With DD-RSH-CAM, we obtain for BaSnO3 (R-3) (at 10 GPa) a calculated smallest direct gap of 6.544 eV. Measurements on BaSnO3 (cubic perovskite, Pm-3m) at ambient pressure find a smallest direct gap of 3.1 eV (single crystal, optical transmission). With PBEsol, we obtain for FeP2PdZr4 (Pm) an energy of formation of -0.98 eV/atom.